Simulation summary

Formula  Symmetry  Case  Theory  Remark  Result  experiment
PtGeIrAsS2  Pc  temperature: 300, grain: 20  r2SCAN+rVV10  -  max. principal κL (300 K, BTE, r2SCAN) 29.02 W m⁻¹ K⁻¹; mean κ_lat at 300 K with no phonon–isotope scattering (r2SCAN phonon BTE) 27.86 W m⁻¹ K⁻¹; four-phonon (4ph) share of scattering among the phonons responsible for heat transport at 300 K from the Peierls–Boltzmann equation in r2SCAN 2.4 %; phonon MFP at 50% of cumulative κL at 300 K from the Boltzmann transport equation with r2SCAN 176.2 nm; lattice thermal conductivity along the a axis at 300 K from the Boltzmann transport equation with r2SCAN 25.64 W m⁻¹ K⁻¹; lattice contribution to the thermal conductivity along b at 300 K (Boltzmann transport, r2SCAN meta-GGA) 26.93 W m⁻¹ K⁻¹  -
Zn3CoS4  P-43m  temperature: 300  r2SCAN meta-GGA  without scattering by spins  max. principal κL (300 K, BTE, r2SCAN) 38.06 W m⁻¹ K⁻¹; mean κ_lat at 300 K with no phonon–isotope scattering (r2SCAN phonon BTE) 42.06 W m⁻¹ K⁻¹; lattice thermal conductivity along the a axis at 300 K from the Boltzmann transport equation with r2SCAN 38.06 W m⁻¹ K⁻¹; lattice contribution to the thermal conductivity along b at 300 K (Boltzmann transport, r2SCAN meta-GGA) 38.06 W m⁻¹ K⁻¹; κL along c at 300 K (r2SCAN-BTE) 38.06 W m⁻¹ K⁻¹  -
Si3Te5Se  P21/c  temperature: 300  r2SCAN meta-GGA  -  max. principal κL (300 K, BTE, r2SCAN) 0.96 W m⁻¹ K⁻¹; mean κ_lat at 300 K with no phonon–isotope scattering (r2SCAN phonon BTE) 0.85 W m⁻¹ K⁻¹; four-phonon (4ph) share of scattering among the phonons responsible for heat transport at 300 K from the Peierls–Boltzmann equation in r2SCAN 10.1 %; phonon MFP at 50% of cumulative κL at 300 K from the Boltzmann transport equation with r2SCAN 26.8 nm; lattice thermal conductivity along the a axis at 300 K from the Boltzmann transport equation with r2SCAN 0.91 W m⁻¹ K⁻¹; lattice contribution to the thermal conductivity along b at 300 K (Boltzmann transport, r2SCAN meta-GGA) 0.95 W m⁻¹ K⁻¹  -
AlSb  -  -  r2SCAN+rVV10  -  max. principal κL (300 K, BTE, r2SCAN) 56.28 W m⁻¹ K⁻¹  -
CsSbTe4  P2_1/c  -  r2SCAN+rVV10  -  max. principal κL (300 K, BTE, r2SCAN) 0.29 W m⁻¹ K⁻¹  -
Li2LuYFe2H12  I-42d  temperature: 300  r2SCAN meta-GGA  -  max. principal κL (300 K, BTE, r2SCAN) 3.33 W m⁻¹ K⁻¹; mean κ_lat at 300 K with no phonon–isotope scattering (r2SCAN phonon BTE) 3.33 W m⁻¹ K⁻¹; four-phonon (4ph) share of scattering among the phonons responsible for heat transport at 300 K from the Peierls–Boltzmann equation in r2SCAN 11.0 %; phonon MFP at 50% of cumulative κL at 300 K from the Boltzmann transport equation with r2SCAN 37.0 nm; lattice thermal conductivity along the a axis at 300 K from the Boltzmann transport equation with r2SCAN 3.31 W m⁻¹ K⁻¹; lattice contribution to the thermal conductivity along b at 300 K (Boltzmann transport, r2SCAN meta-GGA) 3.31 W m⁻¹ K⁻¹  -
KGaSb4  Pnma  temperature: 300  r2SCAN+rVV10  -  max. principal κL (300 K, BTE, r2SCAN) 3.49 W m⁻¹ K⁻¹; mean κ_lat at 300 K with no phonon–isotope scattering (r2SCAN phonon BTE) 1.68 W m⁻¹ K⁻¹; four-phonon (4ph) share of scattering among the phonons responsible for heat transport at 300 K from the Peierls–Boltzmann equation in r2SCAN 10.7 %; phonon MFP at 50% of cumulative κL at 300 K from the Boltzmann transport equation with r2SCAN 18.2 nm; lattice thermal conductivity along the a axis at 300 K from the Boltzmann transport equation with r2SCAN 0.76 W m⁻¹ K⁻¹; lattice contribution to the thermal conductivity along b at 300 K (Boltzmann transport, r2SCAN meta-GGA) 3.49 W m⁻¹ K⁻¹  -
ZnO  -  temperature: 300, grain: 20  r2SCAN meta-GGA  -  max. principal κL (300 K, BTE, r2SCAN) 53.39 W m⁻¹ K⁻¹; mean κ_lat at 300 K with no phonon–isotope scattering (r2SCAN phonon BTE) 53.23 W m⁻¹ K⁻¹; four-phonon (4ph) share of scattering among the phonons responsible for heat transport at 300 K from the Peierls–Boltzmann equation in r2SCAN 14.5 %; phonon MFP at 50% of cumulative κL at 300 K from the Boltzmann transport equation with r2SCAN 119.1 nm; lattice thermal conductivity along the a axis at 300 K from the Boltzmann transport equation with r2SCAN 45.36 W m⁻¹ K⁻¹; lattice contribution to the thermal conductivity along b at 300 K (Boltzmann transport, r2SCAN meta-GGA) 45.36 W m⁻¹ K⁻¹  thermal conductivity = 42 W/(m K) (in the basal plane, 295 K, time-domain thermoreflectance)